Computed values

Substitutional Nb on the Zr site in monoclinic ZrO2 (P21/c) (12.5% Nb doping) was studied in PBE, where its lattice constant a equals 5.174 Å, its b lattice parameter equals 5.222 Å, its unit cell dimension c equals 5.377 Å, its doped-site bond distance d_avg, averaged over the 7 nearest neighbours equals 2.139 Å and its relative change in mean atomic volume equals -0.846 %. Within r2SCAN, RuTe2 (Pa-3) is found to have a lattice constant a of 6.442 Å. When RuTe2 (Pa-3) is measured, a = 6.36 Å (C2 (pyrite type)). Substitutional Al on the Ge site in GeSe2 (P-3m1) (1/9 substitution) was studied in rev-vdW-DF2, where its lattice constant a equals 3.612 Å, its unit cell dimension c equals 6.054 Å, its doped-site bond distance d_avg, averaged over the 6 nearest neighbours equals 2.568 Å and its relative change in mean atomic volume equals -0.640 %. Substitutional P on the C site (site 1 of 2) in ordered Si2.5Ge0.5C2 (I-4m2) (12.5% P doping) was studied in r2SCAN, where its lattice constant a equals 3.181 Å, its unit cell dimension c equals 24.93 Å, its doped-site bond distance d_avg, averaged over the 4 nearest neighbours equals 2.287 Å and its relative change in mean atomic volume equals 5.761 %. Within PBEsol, substitutional F on the O site in scheelite-type HfGeO4 (1/16 substitution) is found to have a lattice constant a of 4.919 Å, a unit cell dimension c of 10.46 Å, a mean dopant–nearest-neighbour distance of 2.083 Å and a relative change in mean atomic volume of 2.537 %. InGa3Te2Se2 (P3m1) was studied in PBE+D3(BJ), where its lattice constant a equals 4.006 Å and its unit cell dimension c equals 16.26 Å. Within PBEsol, Ge2N2O (Cc) is found to have a lattice constant a of 9.860 Å, a b lattice parameter of 5.412 Å, a unit cell dimension c of 5.907 Å, a density of 4.723 g/cc, a mean NN distance of 1.801 Å and a lattice parameter β (conventional cell) of 122.4 deg. Within rev-vdW-DF2, GeBi2Te4 (R3m) is found to have a lattice constant a of 4.353 Å, a unit cell dimension c of 41.69 Å, a density of 7.289 g/cc, a mean NN distance of 3.041 Å and an average layer spacing d_avg of 13.90 Å. Experimentally, GeBi2Te4 (hexagonal, R-3m) has a density of 7.54 g/cm³. Within PBEsol, ordered Ta0.5Nb0.5N (P-6m2) is found to have a lattice constant a of 2.951 Å, a unit cell dimension c of 5.532 Å, a density of 12.02 g/cc, a mean NN distance of 2.192 Å and a minimum distance between any two atoms of 2.190 Å. Within PBEsol, substitutional Si on the P site in CdSnPSb (R3m) (1/7 substitution) is found to have a lattice constant a of 4.341 Å, a unit cell dimension c of 21.52 Å, a doped-site bond distance d_avg, averaged over the 4 nearest neighbours of 2.541 Å and a relative change in mean atomic volume of -0.103 %. Within PBE+D3(BJ), Br substituting for Te (site 2 of 4) in Sb2SeTe2 (P1) (1 in 12) is found to have a lattice constant a of 4.175 Å, a b lattice parameter of 7.349 Å, a unit cell dimension c of 10.08 Å, a doped-site bond distance d_avg, averaged over the 6 nearest neighbours of 3.170 Å and a relative change in mean atomic volume of 0.259 %. tetrataenite (NiFe) was studied in PBEsol, where its lattice constant a equals 2.466 Å, its unit cell dimension c equals 3.534 Å, its density equals 8.849 g/cc, its mean NN distance equals 2.466 Å and its minimum distance between any two atoms equals 2.466 Å. Experimentally, NiFe (P4/mmm) has a = 2.533, c = 3.582 Å (tetrataenite, tetraauricupride type, primitive tetragonal cell, Z=1). Experimentally, NiFe (tetrataenite, P4/mmm) has a density of 8.275 g/cm³ (calculated from cell). Within PBE, Ge substituting for As (5-fold site) in LaIr2As2 (Cmme) (1 in 12) is found to have a lattice constant a of 6.134 Å, a b lattice parameter of 6.143 Å, a unit cell dimension c of 10.09 Å, a doped-site bond distance d_avg, averaged over the 5 nearest neighbours of 2.561 Å and a relative change in mean atomic volume of 0.070 %. CoSnO3 (R32) was studied in PBEsol, where its lattice constant a equals 5.247 Å, its unit cell dimension c equals 14.08 Å, its density equals 6.696 g/cc, its mean NN distance equals 2.035 Å and its average bond length from Co to its 6 closest atoms equals 2.096 Å. Within PBEsol, WC-type NbN is found to have a lattice constant a of 2.934 Å, a unit cell dimension c of 2.855 Å, a density of 8.341 g/cc, a mean NN distance of 2.215 Å and a minimum distance between any two atoms of 2.215 Å. In experiments on it, a = 2.95, c = 2.772 Å (WC type, N-deficient, NbN0.80-NbN0.90). In experiments on NbN (δ, cubic, Fm-3m), the density is 8.3 g/cm³. Substitutional Ge on the Si site (site 1 of 2) in TiPtSi2 (Pmn21) (25% Ge doping) was studied in PBE, where its lattice constant a equals 3.595 Å, its b lattice parameter equals 5.555 Å, its unit cell dimension c equals 6.352 Å, its doped-site bond distance d_avg, averaged over the 8 nearest neighbours equals 2.639 Å and its relative change in mean atomic volume equals 2.104 %. Within PBE, Hg2PBr (R3m) is found to have a lattice constant a of 4.396 Å, a unit cell dimension c of 22.80 Å, a density of 6.686 g/cc, a mean NN distance of 2.603 Å and a minimum distance between any two atoms of 2.457 Å. Substitutional Ta on the Re site in ReO3 (P6322) ((0001)-oriented, in-plane biaxial strain of +1.5%, 1 of 6 sites doped) was studied in PBEsol, where its lattice constant a equals 4.920 Å, its unit cell dimension c equals 4.458 Å, its doped-site bond distance d_avg, averaged over the 6 nearest neighbours equals 1.970 Å and its relative change in mean atomic volume equals 1.385 %. InBAsBi (R3m) was studied in PBE, where its lattice constant a equals 4.130 Å, its unit cell dimension c equals 20.68 Å, its density equals 6.681 g/cc, its mean NN distance equals 2.317 Å and its minimum distance between any two atoms equals 2.067 Å. Within LDA, L12 MnPt3 is found to have a lattice constant a of 3.838 Å, a density of 18.80 g/cc, a mean NN distance of 2.714 Å and a minimum distance between any two atoms of 2.714 Å. As measured, MnPt3 (Pm-3m) has a = 3.89 Å. Mg3Al2N4 (C2/c) was studied in r2SCAN, where its lattice constant a equals 9.855 Å, its b lattice parameter equals 7.221 Å, its unit cell dimension c equals 5.431 Å, its density equals 3.143 g/cc, its mean NN distance equals 1.970 Å and its lattice parameter β (conventional cell) equals 90.18 deg. Experiment gives Mg3Al2N4 (hexagonal) a density of 3.05 g/cm³. Within LDA, In2Al3P2As3 (Cm) is found to have a lattice constant a of 7.002 Å, a b lattice parameter of 4.043 Å and a unit cell dimension c of 16.70 Å. ordered Sn0.5Ge0.5 (P63mc) was studied in LDA, where its lattice constant a equals 4.270 Å, its unit cell dimension c equals 7.028 Å, its density equals 5.725 g/cc, its mean NN distance equals 2.618 Å and its d_min (non-H atoms only) equals 2.618 Å. Mn2HgSn (Pmmm) was studied in PBE, where its lattice constant a equals 3.111 Å, its b lattice parameter equals 3.790 Å and its unit cell dimension c equals 6.119 Å. Substitutional Se on the P site in CaCd2P2 (P-3m1) (1/12 substitution) was studied in r2SCAN, where its lattice constant a equals 4.336 Å, its unit cell dimension c equals 7.008 Å, its doped-site bond distance d_avg, averaged over the 7 nearest neighbours equals 2.963 Å and its relative change in mean atomic volume equals 1.519 %. Within r2SCAN, Ti3Sb (Pm-3n) is found to have a lattice constant a of 5.210 Å. As measured, it has a = 5.217 Å (A15). Within PBE, ordered Ga0.5Al0.5P (P3m1) is found to have a lattice constant a of 3.884 Å and a unit cell dimension c of 6.389 Å. Within PBEsol, TaVO5 (P21/m) is found to have a lattice constant a of 3.913 Å, a b lattice parameter of 3.723 Å, a unit cell dimension c of 12.38 Å, a density of 5.742 g/cc, a mean NN distance of 1.796 Å and a lattice parameter β (conventional cell) of 90.01 deg. Within PBE, substitutional Cl on the O site (site 2 of 4) in BaSrRu2O6 (Amm2) (1/18 substitution) is found to have a lattice constant a of 7.777 Å, a b lattice parameter of 3.273 Å, a unit cell dimension c of 10.60 Å, a doped-site bond distance d_avg, averaged over the 2 nearest neighbours of 2.275 Å and a relative change in mean atomic volume of 4.338 %. Substitutional Mg on the Zn site (site 2 of 2) in Cd2ZnSe3 (P3m1) (1/6 substitution) was studied in PBEsol, where its lattice constant a equals 4.194 Å, its unit cell dimension c equals 20.71 Å, its doped-site bond distance d_avg, averaged over the 4 nearest neighbours equals 2.607 Å and its relative change in mean atomic volume equals 0.862 %. Substitutional vanadium on the Al site in CsCl-type RuAl (1/16 substitution) was studied in r2SCAN, where its lattice constant a equals 2.983 Å, its doped-site bond distance d_avg, averaged over the 8 nearest neighbours equals 2.566 Å and its relative change in mean atomic volume equals -0.005 %. Within PBE+D3(BJ), claudetite (As2O3) (P21/c) is found to have a lattice constant a of 4.529 Å, a b lattice parameter of 12.78 Å, a unit cell dimension c of 6.755 Å, a density of 4.189 g/cc, a mean NN distance of 1.832 Å and a lattice parameter β (conventional cell) of 126.7 deg. Experimentally, it has a = 4.546, b = 13.001 Å (X-ray diffraction, on the paper's own axes) and a density of 4020 kg/m³ (monoclinic (claudetite II)).